Calculations on 2H-stannic sulfide (P-3m1) (at 1.5 gigapascals) with rMS-RPBEl yield a theoretical lowest direct band-gap energy E_dir of 2.223 eV. As measured, SnS2 (CdI2 type (C6), P-3m1) at ambient pressure has a smallest direct gap of 2.88 eV (direct transition, optical absorption).

With HSE06+D3(BJ), we obtain for Ag2TeF6 (R-3) a theoretical lowest direct band-gap energy E_dir of 4.412 eV, a direction-averaged hole mass m_h (harmonic mean) of 5.663 m_e, an isotropic shear modulus μ (Hill approximation) of 7.37 GPa, a VRH Young's modulus of 20.11 GPa, a single-crystal elastic constant C11 of 65.39 GPa and a single-crystal elastic constant C12 of 43.41 GPa.

With DD-r2SCANH, we obtain for AlN2Sc (Pmc21) (uniaxially strained by +1.5% along [010]) a theoretical lowest direct band-gap energy E_dir of 3.625 eV.

With HSE06+D3, we obtain for elemental sulfur (Cmme) (at 1 gigapascals) a theoretical lowest direct band-gap energy E_dir of 1.707 eV.

Calculations on AsRhTi (F-43m) with evGW@r2SCAN yield a theoretical lowest direct band-gap energy E_dir of 1.910 eV.

With GW (G0W0 from HSE06), we obtain for half-Heusler GePtTi (F-43m) (at 3 gigapascals) a theoretical lowest direct band-gap energy E_dir of 2.423 eV.

With PBEsol, we obtain for AsBr2ISr3 (P4/mmm) a theoretical lowest direct band-gap energy E_dir of 1.153 eV.

Calculations on Br4GaHg (P-1) (at 3 gigapascals) with GW (G0W0 from r2SCAN) yield a theoretical lowest direct band-gap energy E_dir of 4.154 eV.

With r2SCAN+rVV10, we obtain for Pb5Se4Te (C2/m) a theoretical lowest direct band-gap energy E_dir of 0.721 eV.

With PBEsol, we obtain for AuNaSe2Sn (P2/c) a theoretical lowest direct band-gap energy E_dir of 1.502 eV.

Calculations on BaBrHO (P63mc) with HSE06 yield a theoretical lowest direct band-gap energy E_dir of 5.810 eV.

With rev-vdW-DF2, we obtain for Cs3Rb2LiSb2 (R-3m) a theoretical lowest direct band-gap energy E_dir of 1.006 eV.

Calculations on KNa2P (Fm-3m) with SCAN yield a theoretical lowest direct band-gap energy E_dir of 1.681 eV.

Calculations on Y2ScInN4 (Cmmm) (at 7.5 GPa) with HSE06 yield a theoretical lowest direct band-gap energy E_dir of 1.887 eV.

With r²SCAN, we obtain for CdKLiS2 (I-4m2) (keeping the KLiZnS2 lattice) a theoretical lowest direct band-gap energy E_dir of 2.852 eV.

With r²SCAN, we obtain for Ba3S8Sn2Sr (C2) a theoretical lowest direct band-gap energy E_dir of 3.001 eV.

With HSE12, we obtain for Al3AsIn3P5 (P3m1) a theoretical lowest direct band-gap energy E_dir of 1.910 eV.

With HSE06, we obtain for GeI2Sr4Te (P2/m) a theoretical lowest direct band-gap energy E_dir of 0.722 eV.

With MS2, we obtain for BrCaCsI3Rb (Imm2) a theoretical lowest direct band-gap energy E_dir of 4.653 eV.

Calculations on zinc monoxide (P3m1) with SCAN yield a theoretical lowest direct band-gap energy E_dir of 1.092 eV. In experiments on ZnO (P63mc), the band gap is 3.37 eV (300 K).

Calculations on Be2SSe3Zn2 (Cm) with HSE06 yield a theoretical lowest direct band-gap energy E_dir of 3.576 eV.

With DD-r2SCANH, we obtain for O8ScV2Y (I-4) (biaxial ε_∥ = +0.75%, (001) plane) a theoretical lowest direct band-gap energy E_dir of 4.682 eV.

With DD-r2SCANH, we obtain for magnesium carbodiimide (Pnma) a theoretical lowest direct band-gap energy E_dir of 7.226 eV.

Calculations on stannite Cu2HgS4Sn (+2% strain along the [110] axis, no transverse cell relaxation) with HISS yield a theoretical lowest direct band-gap energy E_dir of 1.305 eV, an elastic strain energy of 3.201 meV atom⁻¹ and an applied uniaxial stress (σ > 0 for tension) of 2.411 GPa. Experiment gives unstrained Cu2HgS4Sn (I-42m) a band gap of 0.9 eV (powder, diffuse reflectance).